* rhombohedral Al$_{4}$C$_{3}$ (R$\bar{3}$m, rhombohedral), under biaxial strain of -2% in the (10$\bar{1}$0) plane: r2SCAN atomic volume 11.1 A^3/atom [experiment: unstrained Al4C3 (R-3m): volume = 11.42 Å³/atom (diffraction)]
* Hg3Zn5S5Se3 (P3m1), -2.4% biaxial strain in the (0001) plane: Stillinger-Weber (force field) atomic volume 22.1 A^3/atom
* Ti$_{6}$AlGaC$_{2}$ (Fm$\bar{3}$m, cubic): r2SCAN atomic volume 14.4 A^3/atom
* Au$_{5}$Ag (P$\bar{6}$m2, hexagonal): r²SCAN+rVV10 atomic volume 17.2 A^3/atom